{"compound": "CdZn4S2Te3", "space_group": "R3m", "system": "+0.8% biaxial strain in the (10-10) plane", "method": "PBEsol", "volume [Å3/atom]": 25.7}
{"compound": "Sn2SeTe", "space_group": "Pmmn", "method": "PET-OMAD-S (machine-learned potential)", "volume [Å3/atom]": 28.7}
{"compound": "Rb2Na2ThO4", "space_group": "C2/m", "method": "r²SCAN", "volume [Å3/atom]": 19.6}
{"compound": "monoclinic ZrHfMg2N4", "space_group": "#10", "system": "+2.4% (010) biaxial strain", "method": "MS1", "volume [Å3/atom]": 11.7}
{"compound": "rhombohedral PtCoF6", "space_group": "#148", "system": "-0.8% (10-10) biaxial strain", "experimental value": "unstrained PtCoF6 (R-3): volume 12.46 Å³/atom (diffraction)", "method": "HSE06", "volume [Å3/atom]": 12.9}
{"compound": "orthorhombic Ag2AuNi5", "space_group": "#42", "method": "r²SCAN", "remark": "doubtful", "volume [Å3/atom]": 13.2}
{"compound": "tetragonal AlSc2N3", "space_group": "#139", "system": "+2.25% axial strain in the [001] direction", "method": "PET-MAD-S 1.6 (machine-learned potential)", "volume [Å3/atom]": 10.5}
{"compound": "tetragonal Rh2Sc2TeS", "space_group": "#115", "method": "PBEsol", "volume [Å3/atom]": 18.5}
{"compound": "rhombohedral RuAu2Br6", "space_group": "#148", "method": "rVV10", "remark": "doubtful", "volume [Å3/atom]": 26.3}
{"compound": "hexagonal Ir2B", "space_group": "#194", "method": "HSE06", "volume [Å3/atom]": 11.7}
{"compound": "monoclinic SnCu2S3", "space_group": "#9", "experimental value": "volume 20.11 Å³/atom (diffraction)", "method": "r²SCAN", "volume [Å3/atom]": 20.0}
{"compound": "wurtzite BeTe", "space_group": "#186", "system": "-0.75% (11-20) biaxial strain", "method": "PBEsol", "volume [Å3/atom]": 21.8}
{"compound": "Al2B6N5P3", "space_group": "P3m1", "system": "-1.5% biaxial strain in the (0001) plane", "method": "PET-OMAD-S (machine-learned potential)", "volume [Å3/atom]": 9.0}
{"compound": "tetragonal TiW2Ta3", "space_group": "#123", "method": "PBEsol", "volume [Å3/atom]": 16.7}
{"compound": "triclinic CaSrF2Br2", "space_group": "#2", "method": "PBEsol", "volume [Å3/atom]": 25.3}
{"compound": "epsilon-HfH2", "experimental value": "volume 8.79 Å³/atom (diffraction)", "method": "r²SCAN", "volume [Å3/atom]": 8.6}
{"compound": "rhombohedral P2S3", "space_group": "#166", "method": "MACE-MPA-0+D3(BJ) (machine-learned potential)", "volume [Å3/atom]": 18.7}
{"compound": "tetragonal Al7PSb6", "space_group": "#119", "method": "PBEsol", "volume [Å3/atom]": 27.8}
{"compound": "tetragonal Sn2C", "space_group": "#119", "method": "LDA", "volume [Å3/atom]": 21.2}
{"compound": "tetragonal SnTiO4", "space_group": "#119", "system": "periodic 1/1 multilayer", "method": "rigid-ion Morse (force field)", "volume [Å3/atom]": 12.3}
{"compound": "Mg3La", "space_group": "Fm-3m", "experimental value": "volume 26.16 Å³/atom (diffraction)", "method": "PET-OMAD-S (machine-learned potential)", "volume [Å3/atom]": 26.0}
{"compound": "tetragonal NiCs2O2", "space_group": "#139", "method": "r²SCAN+rVV10", "volume [Å3/atom]": 25.4}
{"compound": "monoclinic Sr2N2Cl", "space_group": "#15", "method": "HSE06", "volume [Å3/atom]": 20.0}
{"compound": "monoclinic Cu8RhNi", "space_group": "#10", "method": "HSE06", "volume [Å3/atom]": 12.0}
{"compound": "antiperovskite AlTi3C", "method": "WC", "volume [Å3/atom]": 14.3}
{"compound": "Ru2PtCuAl4", "space_group": "C222", "method": "r²SCAN+SOC", "volume [Å3/atom]": 13.6}
{"compound": "rhombohedral Pd4Mo", "space_group": "#166", "system": "+1.5% (0001) biaxial strain", "method": "MEAM (force field)", "volume [Å3/atom]": 15.1}
{"compound": "cubic Ir3Ru", "space_group": "#221", "method": "PBEsol", "volume [Å3/atom]": 13.9}
{"compound": "tetragonal Cu2Ni", "space_group": "#139", "system": "-2.4% axial strain in the [110] direction", "method": "vdW-DF-C09", "volume [Å3/atom]": 10.9}
{"compound": "trigonal Al3Cu2Ag", "space_group": "#164", "method": "rev-vdW-DF2", "volume [Å3/atom]": 14.4}
{"compound": "Cu6S2Se", "space_group": "I4/mmm", "method": "OFR2", "volume [Å3/atom]": 14.5}
{"compound": "fluorite-type Sn2Pt", "space_group": "#225", "system": "+1% (111) biaxial strain", "experimental value": "unstrained Sn2Pt (Fm-3m): volume 22.19 Å³/atom (diffraction)", "method": "OFR2", "volume [Å3/atom]": 22.6}